Computed values

When monoclinic benzene (C₆H₆) (ε_biax = +3% in the (001) plane, all other strains zero) is calculated with HSE06+D3, the calculated lowest direct bandgap is 5.506 eV, the strain energy per atom is 0.182 meV per atom and the mean in-plane stress σ∥ (positive = tensile) is 0.455 GPa. When C₆H₆N₂O₂ [#33] (at a pressure of 2 GPa) is calculated with PBEsol+D3, the calculated lowest direct bandgap is 2.616 eV. We ran r2SCAN+D3(BJ) on C8H6Se2 [P21/c] and found that its calculated lowest direct bandgap is 2.600 eV. When MgCd₃Zn₂Se₆ [#156] is calculated with HSE06, the calculated Eg is 1.83 eV. We ran MACE-MPA-0 (machine-learned potential) on MnGaO₃ [#194] and found that its volume per atom is 11.0 Å³/atom. We ran LDA on RuAgPtNiAl₄ [#47] and found that its density of states within about 0.2 eV of the Fermi energy is 0.288 states/eV per atom. We ran r²SCAN on pyrite-type lead dioxide and found that its ΔEf is -0.97 eV per atom. Experimentally, PbO2 (tetragonal, P42/mnm) has a formation enthalpy of -277.4 kJ/mol (298 K). We ran rVV10 on AuAlTeSe [#99] (at a pressure of 8 GPa) and found that its calculated Eg is 0.00 eV. We ran r²SCAN on BaSr2Ag4 [Immm] and found that its ΔEf is -0.29 eV per atom. When TiVN₂ [#166] ((0001) in-plane biaxial strain of -2.25%) is calculated with r²SCAN, the strain along the (0001) plane normal is 1.850 %. We ran v2-sregTM on Co₂Pt [#12] (spin-restricted) and found that its density of states within about 0.4 eV of the Fermi energy is 2.057 states/eV per atom. We ran r²SCAN on Ca₄MgTe₅ [#166] (at a pressure of 3 GPa) and found that its volume per atom is 29.4 Å³/atom. When Ga₃Al₄BN₈ [#156] is calculated with r²SCAN, the conduction-band effective mass is 0.34 m₀. We ran PBEsol on IrCu₇ [#187] and found that its density of states within about 0.2 eV of the Fermi energy is 0.438 states/eV per atom. When Rb5RhSO2 [P4/mmm] is calculated with PBEsol (remark: doubtful), the conduction-band effective mass is 3.70 m₀. We ran r2SCAN+rVV10 on vanadium digermanide [#180] and found that its density of states within about 0.2 eV of the Fermi energy is 0.592 states/eV per atom. We ran HSE06 on Al6N5As [R3] (-1% biaxial strain in the (0001) plane) and found that its conduction-band effective mass is 0.26 m₀. When Sc₂ZrPd [#123] is calculated with PBEsol+DMFT, the long-time d-shell moment in the paramagnet (maximum over sites) is 0.000 Bohr magnetons, the largest unscreened (instantaneous) d-shell local moment is 0.737 Bohr magnetons and the QP mass enhancement is 1.001. We ran HSE06 on chalcopyrite-type zinc silicon phosphide ((001) in-plane biaxial strain of -0.8%) (remark: doubtful) and found that its conduction-band effective mass is 0.33 m₀. In the lab, unstrained ZnSiP2 (I-42d) shows an electron mass of 0.11 m_e (300 K, Hall effect). We ran PBEsol on CrCo₂ [#8] and found that its minimum distance from Cr to its nearest neighbors is 2.410 Å and its maximum first-shell bond length around chromium is 2.515 Å. When MoFeGa [#44] (up-up-down magnetic order) is calculated with HSE06 (remark: doubtful: it relaxed to a cell whose proportions differ from the given one's by over 8%), the density of states within about 0.4 eV of the Fermi energy is 0.375 states/eV per atom, the spin polarization near the Fermi level is -6.45 %, the largest local magnetic moment (spin contribution) is 2.938 Bohr magnetons and the energy referenced to the calculation started from parallel spins is -97.73 meV per Fe atom. When CuAsSe [#60] is calculated with PBEsol, the volume per atom is 21.0 Å³/atom. When CuAsSe (Pbcn) is measured, the volume is 21.29 Å³/atom (diffraction). We ran HSE06+D3 on C₆Br₆ [#14] ((100) in-plane biaxial strain of +1.5%) and found that its maximum first-shell bond length around carbon is 1.397 Å and its strain along the (100) plane normal is -1.832 %. When Sc₄Co₂NiZn [#166] is calculated with HSE06, the calculated Eg is 0.00 eV. When SrPbW₂O₈ [#82] is calculated with LC-ωPBE, the calculated Eg is 10.12 eV. When GeSn₈C [#8] is calculated with GAM, the density of states within about 0.2 eV of the Fermi energy is 0.150 states/eV per atom. We ran r2SCANh on LiLu₂FeO₆ [#148] (up-up-down magnetic order) and found that its net magnetization is 0.10 μB per atom. We ran r²SCAN on RhPd₈ [#139] ((001) in-plane biaxial strain of +2.25%) and found that its lattice parameter a is 8.464 Å, its lattice constant c is 3.769 Å, its density is 11.74 g/cm³, its avg. NN distance rNN is 2.734 Å, its minimum distance from Pd to its nearest neighbors is 2.730 Å and its maximum first-shell bond length around palladium is 2.847 Å. We ran LDA on iron monosilicide [#191] and found that its ΔEf is -0.45 eV per atom. Experimentally, FeSi (P213) has a formation enthalpy of -78.8 kJ/mol (298.15 K). When Cu4MnTe3Se [Cm] is calculated with PBEsol, the ΔEf is -0.08 eV per atom. We ran PBEsol on ScAgV₂O₇ [#5] (uniaxial strain ε = -1.6% along [100]) and found that its strain energy per atom is 0.874 meV per atom and its applied uniaxial stress (σ > 0 for tension) is -1.195 GPa. We ran r2SCAN+D3(BJ) on C₁₈H₁₂N₄ [#2] (remark: doubtful: the cell isn't fully relaxed) and found that its conduction-band effective mass is 1.35 m₀.